{"formula": "CaC2N2Se2", "sg": "#15", "case": "uniaxial [010] strain of +2.4%", "xc": "DFT-HSE06", "calculated bandgap [eV]": 4.04}
{"formula": "In2ZnSiN4", "sg": "#6", "xc": "HISS", "calculated bandgap [eV]": 2.47}
{"formula": "MgTiO3", "sg": "#12", "xc": "PBEsol+DMFT", "calculated bandgap [eV]": 4.95, "experiment": "MgTiO3 (geikielite, R-3): band gap = 3.7 eV"}
{"formula": "HfTa2Nb2", "sg": "C2/m", "case": "on the lattice of TiTa2Nb2", "xc": "DFT-HSE06", "calculated bandgap [eV]": 0.00}
{"formula": "TiCuAl", "sg": "#129", "xc": "AM05", "calculated bandgap [eV]": 0.00}
{"formula": "Co2B", "sg": "#140", "case": "(001) biaxial strain, ε_∥ = +1.6%, ε_⊥ = 0", "xc": "DFT-HSE06", "calculated bandgap [eV]": 0.00, "experiment": "unstrained Co2B (I4/mcm): band gap = 0 eV (a metal, no gap)"}
{"formula": "HfSn2Te6", "sg": "P-3m1", "case": "-1% biaxial strain in the (0001) plane", "xc": "HSE06+D3(BJ)", "calculated bandgap [eV]": 0.00}
{"formula": "Au3TaTe4", "sg": "#215", "xc": "CAM-B3LYP", "calculated bandgap [eV]": 4.16}
{"formula": "Zr2TaSiC4", "sg": "#156", "case": "(11-20) biaxial strain, ε_∥ = +3%, ε_⊥ = 0", "xc": "v2-sregTM", "calculated bandgap [eV]": 0.00}
{"formula": "Li4PbSb2", "sg": "#166", "xc": "DFT-HSE06", "calculated bandgap [eV]": 0.97}
{"formula": "BaSe3", "sg": "#113", "case": "at a pressure of 1.5 GPa", "xc": "DFT-HSE06", "calculated bandgap [eV]": 1.95, "experiment": "BaSe3 (P-421m) at ambient pressure: band gap = 1.6 eV (powder, optical absorption edge)"}
{"formula": "GeSi7C2", "sg": "R3m", "case": "at 4 GPa", "xc": "HSE12s", "calculated bandgap [eV]": 0.00}
{"formula": "Cs6AgAu3I2", "sg": "#107", "xc": "DSH", "calculated bandgap [eV]": 1.67}
{"formula": "HfRuAl2", "sg": "#216", "xc": "QSGW", "calculated bandgap [eV]": 0.25}
{"formula": "MgLa", "sg": "#129", "xc": "DFT-HSE06", "calculated bandgap [eV]": 0.00, "experiment": "MgLa (Pm-3m): band gap = 0 eV (a metal, no gap)"}
{"formula": "LuMgNO", "sg": "P4/mmm", "case": "+2% biaxial strain in the (110) plane", "xc": "DFT-HSE06", "calculated bandgap [eV]": 2.09}
{"formula": "Hf3NbN3", "sg": "R3m", "xc": "DFT-HSE06", "calculated bandgap [eV]": 0.00}
{"formula": "pyrite-type RuS2", "sg": "#205", "case": "at a pressure of 3 GPa", "xc": "PBE0", "calculated bandgap [eV]": 2.53, "experiment": "RuS2 (Pa-3) at ambient pressure: band gap = 1.3 eV (single crystal, optical)"}
{"formula": "MgHg2Zn3S6", "sg": "#156", "case": "at a pressure of 1.5 GPa", "xc": "DFT-HSE06", "calculated bandgap [eV]": 1.90}
{"formula": "ZrSi2O6", "sg": "#12", "xc": "DFT-PBEsol", "calculated bandgap [eV]": 3.83}
{"formula": "Pt2CdB", "sg": "#164", "xc": "mBEEF", "remark": "doubtful: it relaxed to a cell whose proportions differ from the given one's by over 8%", "calculated bandgap [eV]": 0.00}
{"formula": "Ba3SrO4", "sg": "#221", "xc": "DFT-HSE06", "calculated bandgap [eV]": 3.49}
{"formula": "Rb2CdO2", "sg": "#72", "xc": "DFT-r2SCAN", "calculated bandgap [eV]": 1.81}
{"formula": "MoAlN2", "sg": "I41/amd", "xc": "DFT-HSE06", "calculated bandgap [eV]": 0.00}
{"formula": "SiGe", "sg": "#69", "case": "(001) biaxial strain, ε_∥ = -1.5%, ε_⊥ = 0", "xc": "r2SCANh", "calculated bandgap [eV]": 0.47, "experiment": "Si0.5Ge0.5 (alloy, amorphous): optical gap = 1.43 eV (film, hydrogenated a-Si,Ge:H, about 50 at.% Ge, magnetron sputtered, Tauc plot)"}
{"formula": "ScAg2Al3", "sg": "#191", "xc": "HSE03", "calculated bandgap [eV]": 0.00}
{"formula": "Ca3SiO", "sg": "#74", "case": "in the Sr3SiO lattice", "xc": "N12-SX", "calculated bandgap [eV]": 0.83, "experiment": "unstrained Ca3SiO (Imma): band gap = 0.87 eV (powder, diffuse reflectance)"}
{"formula": "Ta2PtPd", "sg": "Amm2", "case": "on the lattice of Zr2PtPd", "xc": "vdW-DF2", "calculated bandgap [eV]": 0.00}
{"formula": "CaAl2PtPb", "sg": "#42", "xc": "HISS", "calculated bandgap [eV]": 0.00}
{"formula": "α-Ti", "case": "uniaxial [11-20] strain of +0.5%", "xc": "DFT-HSE06", "calculated bandgap [eV]": 0.00, "experiment": "unstrained Ti (P63/mmc): band gap = 0 eV (a metal, no gap)"}
{"formula": "Nb3W", "sg": "Pm-3n", "case": "+3.38% shear strain between [001] and [110]", "xc": "vdW-DF3-opt2", "calculated bandgap [eV]": 0.00}
{"formula": "montroydite (HgO)", "sg": "Pnma", "case": "-1% biaxial strain in the (001) plane", "xc": "HISS", "calculated bandgap [eV]": 3.24, "experiment": "unstrained HgO (Pnma): band gap = 2.19 eV (photoconductivity)"}